Simulation summary

We ran PBEsol on a Ti_Zr center (site 1 of 2) in ordered Hf0.2Zr0.8Co (P4/mmm) (1 in 16) and found that its N(E) within ~0.4 eV of E_F is 1.032 states/eV per atom and its spin polarization around the Fermi energy is -1.87 %.
We ran r²SCAN on O5OsPRu (C2/c) and found that its atomic volume is 11.6 Å³ per atom.
When ordered Mg0.25Cd0.75Te (P-43m) is calculated with DSH, the calculated bandgap energy is 2.14 eV.
We ran HSE06 on BeMgP4Sn2 (I-4) and found that its G_VRH is 40.37 GPa, its Young's modulus (Voigt–Reuss–Hill average) is 102.0 GPa, its single-crystal elastic constant C11 is 104.6 GPa, its single-crystal elastic constant C12 is 53.63 GPa, its single-crystal elastic constant C13 is 53.46 GPa and its single-crystal elastic constant C33 is 117.1 GPa.
We ran HSE06 on a (100)-oriented film of Mo4Zr (about 7 Å thick ({210} on the underlying cubic axes), with Cr for the outermost Mo) (remark: doubtful) and found that its N(E) within ~0.2 eV of E_F is 0.694 states/eV per atom.
When a neutral H vacancy (next to 1 S) in Cs2H2SSe (P1) (36-atom cell, from the pure elements) is calculated with PBEsol, the formation energy is 1.36 eV.
When γ-tin(IV) nitride is calculated with PET-MAD-S 1.6 (machine-learned potential), the G_VRH is 102.7 GPa, the Young's modulus (Voigt–Reuss–Hill average) is 260.4 GPa, the single-crystal elastic constant C11 is 276.1 GPa, the single-crystal elastic constant C12 is 141.9 GPa, the single-crystal elastic constant C44 is 136.6 GPa and the Poisson's ratio (Hill) is 0.268. Experiment gives Sn3N4 (Fd-3m) a shear modulus of 64 GPa (γ, spinel, nanoindentation).
We ran HSE06 on Mn substituting for Ni in Ti2NiB2 (P4/mbm) (1 in 8) and found that its N(E) within ~0.4 eV of E_F is 0.390 states/eV per atom.
We ran r²SCAN on the (100) surface of Pb2CdS3 (Immm) (4.0 Å film) and found that its ionization potential (IP) is 5.07 eV.
When Cr5CsS8 (C2/m) is calculated with PBEsol+DMFT (remark: not the ground state), the largest persistent d-electron local moment in the paramagnet is 3.112 μ_B and the maximum equal-time d-shell moment is 3.328 μ_B.
We ran BLYP on AuBiCa (R-3m) and found that its N(E) within ~0.4 eV of E_F is 0.177 states/eV per atom.
When KNaC2 (Pnma) is calculated with r²SCAN+D3(BJ)-ATM, the calculated direct band gap is 4.585 eV.
We ran r²SCAN on Ga7Zr3 (C2/m) and found that its N(E) within ~0.2 eV of E_F is 0.356 states/eV per atom.
When Rb substituting for Cs in Cs2CaF4 (I4/mmm) (1 in 10) is calculated with r²SCAN+D3(BJ)-ATM+SOC (remark: doubtful: it includes the strain energy of another functional's geometry), the substitution energy E_sub is 0.12 eV.
When P substituting for S (next to 4 Zn) in Cd2Zn3S5 (Cm) (1 in 15) is calculated with HSE06, the calculated energy gap between occupied and unoccupied states is 0.000 eV.
When a Ba_Rb center in F4O2Rb2Te (I4/m) (1 in 8) is calculated with r²SCAN, the substitution energy E_sub is -1.36 eV.
When a Ga_Pb center in α-lead(IV) oxide (1 in 8) is calculated with r²SCAN+rVV10, the total magnetization of the cell is 1.074 μ_B and the max. atomic spin moment m_s is 0.480 μ_B.
When the (010) surface of NiAuZn3 (P21/m) (3.7 Å film) is calculated with HSE06, the WF is 3.67 eV.
We ran r²SCAN on Al2B2O7V (R32) and found that its max. atomic spin moment m_s is 2.453 μ_B.
When the (110) surface plane of Co4Ga5Mn (P4/mmm) (4.0 Å film) is calculated with r²SCAN, the N(E) within ~0.2 eV of E_F is 0.402 states/eV per atom, the spin polarization around the Fermi energy is -20.17 % and the max. atomic spin moment m_s is 4.196 μ_B.
When the (100) surface plane of CdMg2Te5Zn2 (I-4m2) (4.4 Å film) is calculated with TM, the calculated bandgap energy is 2.34 eV.
We ran HSE06 on a neutral Cs interstitial in Cs4AuBr3 (Cmmm) (32-atom cell) and found that its calculated largest E_g near the Fermi energy is 3.352 eV, its calculated energy gap between occupied and unoccupied states is 0.252 eV, its total magnetization of the cell is 1 μ_B and its max. atomic spin moment m_s is 0.050 μ_B.
We ran HISS on the (110) surface plane of AlCoCu3 (I4mm) (7.5 Å film) and found that its WF is 4.51 eV.
We ran HSE06 on a V_Cu[0] center in BiCoCuSn (P3m1) (36-atom cell) and found that its N(E) within ~0.4 eV of E_F is 0.453 states/eV per atom.
We ran HSE12 on Cs3Mg4P4Rb (I4mm) and found that its calculated bandgap energy is 2.46 eV.
We ran PBEsol on strontium orthogermanate (Sr2GeO4) (P2_1/m) and found that its enthalpy of formation is -2.55 eV atom⁻¹.
We ran vdW-DF2 on Se8TaTiZr2 (P2/m) and found that its N(E) within ~0.4 eV of E_F is 0.466 states/eV per atom.
We ran BEEF-vdW on the (101) surface plane of IrNiSn4 (P4/mmm) (3.6 Å film) and found that its WF is 4.29 eV.
When La6Al7 (R-3m) is calculated with PBEsol (remark: without LO-TO splitting), the highest Γ-point phonon frequency is 293 cm-1.
When Ag2SiO3 (Pmmn) is calculated with r²SCAN, the atomic volume is 12.8 Å³ per atom. In the lab, Ag2SiO3 (P212121) shows a volume of 13.35 Å³/atom (diffraction).
We ran r²SCAN+rVV10 on HfSSe3Sn (Pm) and found that its enthalpy of formation is -1.01 eV atom⁻¹.
When CuF2O2 (C2/m) is calculated with SevenNet-0+D3(BJ) (machine-learned potential), the enthalpy of formation is -0.82 eV atom⁻¹.